| Formula | Space group | Case | Functional | Remark | top zone-centre optical mode [1/cm] | lab value |
|---|---|---|---|---|---|---|
| GeSi3 | R-3m | - | r2SCAN | without LO-TO splitting | 500 | Si0.75Ge0.25 (diamond-type random alloy, Fd-3m): highest zone-centre phonon 502 cm⁻¹ (film, 300 K, Raman scattering) |
| rhombohedral perovskite lanthanum gallate | - | +3.6% uniaxial strain along [1-100] | PBEsol | without LO-TO splitting | 680 | - |
| C2CuN2S2 | P21/c | - | r²SCAN+D3(BJ) | without LO-TO splitting | 2174 | - |
| HfPtCuIn | F-43m | - | PBEsol | without LO-TO splitting | 157 | - |